First-principles data

At the DFT (PBE) level, K2AgTaS4 (010) (Fddd, orthorhombic) (13.5-Å-thick slab) shows a theoretical band gap of 1.98 eV.
At the MACE-MPA-0+D3(BJ) (machine-learned potential) level, CdInAlO4 (11-20) (R3m, rhombohedral) (8.4-Å-thick slab) shows a surface energy of 1.12 J/m2.
According to PET-OMat-S (machine-learned potential), CsCl-type TiRu (110) (8.6-Å-thick slab) has a surface energy of 2.52 J/m2.
At the DFT-LDA level, a sheet of WMoS2Se2 (Pm, monoclinic) (number of layers: 1) shows a theoretical smallest direct gap of 1.706 eV. As measured, WMoS2Se2 (alloy, P63/mmc) has an optical gap of 1.74 eV (nanostructure, UV-Vis absorbance).
According to PBE+D3(BJ), ZrTiS2Se2 (Pm, monoclinic) (remark: doubtful) has a density of states within about 0.2 eV of the Fermi level of 0.133 states/eV per atom.
At the r2SCAN meta-GGA level, Ge replacing Al (site 2 of 2) in ordered Ga0.25Al0.75As (P-3m1, trigonal) (1/12 substitution) (remark: doubtful: it includes the strain energy of another functional's geometry) shows a substitution energy of 1.28 eV.
According to DFT (PBE), NaLiTaNbO6 (R3, rhombohedral) has a density of 5.307 g/cm³, a mean distance to the nearest neighbour of 1.976 Å, a lattice constant a of 5.324 Å, a lattice constant c of 15.29 Å, a mean distance from Li to its 6 nearest neighbours of 2.345 Å and a mean distance from Na to its 6 nearest neighbours of 2.401 Å.
According to r2SCAN+rVV10, a sheet of BiSbTe3 (C2/m) (2 layers) has a theoretical band gap of 0.60 eV.
According to DFT (PBEsol), TiMoN (110) (Imma, orthorhombic) (4.5-Å-thick slab) has a work function of 3.70 eV.
According to WC, GeSi7 (R3) has a theoretical band gap of 0.00 eV.
At the DFT (PBEsol) level, a neutral Sb-on-Ga antisite (site 3 of 3) in GaAlSb2 (P3m1) (36-atom cell) (remark: doubtful) shows a net spin moment of the cell of 0.216 μB and a largest spin moment on one atom of 0.018 μB.
According to r2SCAN meta-GGA, SnSi2Ge3 (010) (Imm2, orthorhombic) (H-passivated thin film, t = 18.2 Å) has an electron affinity of 3.53 eV.
According to HSE06@PBE, a (10-10) film of aluminium arsenide (about 14 Å thick, with phosphorus in place of the outermost arsenic) has an electron affinity of 3.61 eV.
According to DFT (PBEsol), Ba2GeSe2TeS (Pm, monoclinic) has a volume of 30.9 Å³/atom.
According to DFT (PBEsol), Li4CaMgSi2 (11-20) (R3m, rhombohedral) (11.2-Å-thick slab) has an ionization energy of 3.64 eV.
At the DFT-LDA level, a sheet of ordered PtSe1.5Te0.5 (P3m1, trigonal) (2L) shows a density of states within about 0.2 eV of the Fermi level of 0.283 states/eV per atom.